DFT results

Formula  Symmetry  System  measured  Theory  V/N [Å³/atom]
1T-titanium(IV) selenide  -  at 1.5 GPa  TiSe2 (P-3m1) at ambient pressure: volume 21.80 Å³/atom (diffraction)  LDA  19.2
SnSiO4  I-4  -  -  PBE  18.3